First-principles data

formula	space group	measured	functional	remark	volume [Å³ per atom]
CSi3	R-3, #148	-	PBE	doubtful: the cells may differ in a second way, such as a distortion that only some of them made, so their differences needn't come from the stated change	13.6
LiSi2N3	Cmc21	-	PBE	-	9.9
Sr3Zr2RuO9	P-3m1, #164	-	r2SCAN	-	13.5
Cd3AgZn4	Im-3m	-	PBEsol	-	17.0
In6Ga2Te7S	Amm2, #38	-	PBE	-	31.4
InGaAs2	Cm	-	PBEsol	-	25.4
Ca2SnO4	Pbam	volume 13.02 Å³/atom (diffraction)	MACE-MPA-0 (machine-learned potential)	-	13.5
ScInN2	C2/m	-	SevenNet-l3i5 (machine-learned potential)	-	12.3
HfZrN	Pmn21, #31	-	PET-OMat-S (machine-learned potential)	-	15.8
ordered In0.2Al0.8Sb	Cm, #8	-	LDA	-	29.4
Bi3SbSeTe5	Cm, #8	-	r2SCAN+rVV10	-	33.5
RuO2	P42/mnm, #136	volume 10.45 Å³/atom (diffraction)	r2SCAN	-	10.4
LiFeAs	P4/nmm	volume 14.94 Å³/atom (100 K, diffraction)	MACE-MPA-0 (machine-learned potential)	-	14.4
TiO2	I-42d, #122	TiO2 (P42/mnm): volume 10.41 Å³/atom (diffraction)	LDA	-	23.6
Ta2BP	R-3m, #166	-	PBEsol	-	13.9
Cu8O2SeS	F-43m, #216	-	r2SCAN+D4	-	16.4
β-Sn3N4	-	-	MACE-MPA-0+D3(BJ) (machine-learned potential)	-	16.8
GaAl3B2As6	Cm, #8	-	PBE	-	20.1
AgCrSeTe	R3m, #160	-	PBEsol	-	26.2
CuAu-ordered In0.5Ga0.5Sb	-	-	PBE+D3(BJ)	-	32.2
rock-salt PbSe	Fm-3m, #225	volume 28.67 Å³/atom (298 K, diffraction)	PBE	-	30.3
ScTi3N4	Pm-3m, #221	-	LDA	-	9.5
CdZnSeS	R3m	-	PET-OMat-S (machine-learned potential)	-	24.9
Ge2SSe	Pmn21	-	rev-vdW-DF2	-	22.2